1. orthorhombic intermetallic Sr4CdInSn2 [Pmm2]: r2SCAN cell volume per atom 35.6 Å³/atom
2. triclinic magnesium cadmium mercury selenide Mg4CdHgSe6 [P1]: HSE06 cell volume per atom 27.2 Å³/atom
3. orthorhombic hafnium iron cobalt nitride Hf6FeCo2N6 [Fmmm]: PBEsol cell volume per atom 11.3 Å³/atom
4. orthorhombic ordered Cd0.6Hg0.4S0.8Te0.2 [Imm2]: r2SCAN+D3(BJ) cell volume per atom 27.0 Å³/atom
5. orthorhombic CaH2F4 [Fddd]: PET-MAD-S 1.6 (machine-learned potential) cell volume per atom 10.5 Å³/atom
6. hexagonal Fe2Si (diiron silicide) [P-62m]: PBEsol cell volume per atom 11.1 Å³/atom
7. WCo2Al [P4/mmm]: r2SCAN cell volume per atom 12.0 Å³/atom
8. rhombohedral ordered MgSe0.25Te0.75 [R3m]: PBEsol cell volume per atom 31.5 Å³/atom
9. trigonal SnO2 (tin dioxide) [P-3m1]: optB88-vdW cell volume per atom 13.8 Å³/atom; vs observed: SnO2 (P42/mnm): volume 11.91 Å³/atom (diffraction)
10. tetragonal ordered Sc0.5In0.25Al0.25N [P4/mmm]: MACE-MPA-0+D3(BJ) (machine-learned potential) cell volume per atom 11.0 Å³/atom
11. cubic NaO3Cl [P213]: r2SCAN+D3(BJ) cell volume per atom 13.7 Å³/atom; vs observed: volume 14.18 Å³/atom (diffraction)
12. orthorhombic ordered Hf0.5Ti1.5Ge [Fmm2]: r2SCAN cell volume per atom 17.0 Å³/atom
13. monoclinic TiBr2 (titanium dibromide) [C2/m]: r2SCAN+D3(BJ) cell volume per atom 23.4 Å³/atom
14. RbKZn2P2 [P-3m1]: r2SCAN cell volume per atom 25.1 Å³/atom
15. orthorhombic ytterbium magnesium germanide YbMgGe [Pnma]: r2SCAN cell volume per atom 22.3 Å³/atom
16. spinel silicon nitride: PET-OMAD-S+D3(BJ) (machine-learned potential) cell volume per atom 8.2 Å³/atom; vs observed: Si3N4 (P63/m): volume 10.42 Å³/atom (diffraction)